Computed values

BrHSc (R-3m, no. 166); r2SCAN+rVV10; energy width of the hyperbolic regime: 0.06 eV; CIELAB chroma: 14; lightness in CIE L*a*b* colour space: 64; red–green coordinate a*: 4; b* (yellowness/blueness): -13; integrated solar absorptance A_sol of an optically flat surface: 68 %
Ca2P2S6 (P21/c, no. 14); HSE06 hybrid DFT; calculated band-gap energy: 4.23 eV
rocksalt indium monoselenide (Fm-3m, no. 225); isotropic Eliashberg theory in PBEsol; isotropic Migdal–Eliashberg critical temperature: 8.1 K
Bi2LaO3 (P-3m1, no. 164); r2SCAN+rVV10; cell volume per atom: 20.7 Å³/atom
AlCTi2 MAX phase (P63/mmc, no. 194), wavelength: 800, thickness: 10; GGA-PBEsol; lowest principal plasma energy: 2.13 eV; middle principal plasma frequency normalised by the highest: 1; power reflection coefficient at 800 nm: 51 %; plasmonic FOM (−Re ε/Im ε) at 800 nm: 0.00; lightness in CIE L*a*b* colour space: 73; red–green coordinate a*: -3
Sb3AsO6 (P-1); HSE06 hybrid DFT; calculated smallest valence-to-conduction band separation at the same k-point: 4.04 eV
cobalt phosphosulfide (Pmn21, no. 31), temperature: 300; Boltzmann equation in r2SCAN; mean phonon thermal conductivity at 300 K calculated with the r2SCAN functional: 64.9 W/(m K)
famatinite-type In0.25Ga0.75P; DD-RSH-CAM with spin-orbit coupling; calculated DD-RSH-CAM direct–fundamental gap difference Eg,dir − Eg: 0.00 eV
CdLi4P2 (R3m, no. 160); derived from G0W0@r2SCAN (with r2SCAN's spin-orbit coupling added); calculated distance of the quasiparticle gap (G₀W₀ with SOC) from 2.3 eV: 0.28 eV
Al2Se4Te (I4/m, no. 87); r2SCAN+rVV10; magnetic moment: 0.00 Bohr magnetons per atom
AuKMoO4 (Cmcm, no. 63); r2SCAN+rVV10; calculated band-gap energy: 2.46 eV
Zr4N3H (Pm-3m); r2SCAN meta-GGA; magnetic moment: 0.00 Bohr magnetons per atom
V5Al (P-3m1); r2SCAN meta-GGA; volumetric mass density: 5.59 g/cm³; cohesive energy: 4.66 eV per atom; density of states at the Fermi energy: 1.01 per eV per atom
BrInSeSn (P4/nmm, no. 129); HSE06 hybrid DFT; calculated smallest valence-to-conduction band separation at the same k-point: 1.14 eV
Th2Be2I (P63/mmc); r2SCAN meta-GGA; cell volume per atom: 23.9 Å³/atom
lutetium iodide (R-3, no. 148); HSE06+D3; calculated band-gap energy: 3.66 eV; vs observed: band gap 4.2 eV
actinium oxychloride (P4/nmm, no. 129); r2SCAN+rVV10; cell volume per atom: 21.2 Å³/atom; vs observed: volume 21.31 Å³/atom (diffraction)
HCN (Imm2); r2SCAN+rVV10; volumetric mass density: 1.20 g/cm³; decomposition energy ΔEd (compound minus competing phases): 508 meV atom⁻¹; cohesive energy: 4.63 eV per atom
B2ReSc (Pnma, no. 62); r2SCAN meta-GGA; magnetic moment: 0.00 Bohr magnetons per atom
hilgardite-1A (Ca2B5O9Cl·H2O) (P1); HSE06 hybrid DFT; calculated smallest valence-to-conduction band separation at the same k-point: 7.07 eV
NiP4 (P21/c); r2SCAN meta-GGA; cell volume per atom: 15.1 Å³/atom
As4Ga2Mg3 (C2, no. 5); G0W0@r2SCAN (with r2SCAN's spin-orbit coupling added); calculated G0W0+SOC direct band gap: 1.77 eV; calculated G₀W₀+SOC gap difference Eg(direct) − Eg(fundamental): 0.00 eV
uranyl sulfate (P4122, no. 91); r2SCAN meta-GGA; high-frequency dielectric constant: 2.53; lowest optic-mode frequency ω_opt,min: -38 cm^-1; maximum zone-center phonon frequency with LO-TO splitting: 1223 cm^-1
InMgO4P (R-3, no. 148); r2SCAN+rVV10; ΔHf: -2.35 eV per atom
lithium potassium molybdate (P1, no. 1); r2SCAN meta-GGA; volumetric mass density: 2.61 g/cm³; cohesive energy: 5.02 eV per atom
HInPbSr (P3m1, no. 156); r2SCAN meta-GGA; cell volume per atom: 25.6 Å³/atom
chalcopyrite silver aluminum sulfide (I-42d, no. 122); r2SCAN meta-GGA; ΔHf: -0.91 eV per atom
Al5CuLi3 (P-3m1, no. 164); r2SCAN meta-GGA; integrated solar absorptance A_sol of an optically flat surface: 29 %; plasmonic FOM (−Re ε/Im ε) at 300 nm: 1.20; power reflection coefficient at 300 nm: 67 %; daylight transmittance at a film thickness of 10 nm: 14 %; polarised reflectance contrast ΔR at 300 nm: 4 points; middle principal plasma frequency normalised by the highest: 0.94
Be2F8K3Li (P-3m1, no. 164); r2SCAN meta-GGA; cell volume per atom: 12.8 Å³/atom
Al3NbO6 (R3m, no. 160); HSE06 hybrid DFT; calculated smallest valence-to-conduction band separation at the same k-point: 2.79 eV
AsO6ScSr2 (Fm-3m, no. 225); r2SCAN meta-GGA; static dielectric constant ε0: 22.9
Rb5BrF4 (R-3m); r2SCAN meta-GGA; magnetic moment: 0.00 Bohr magnetons per atom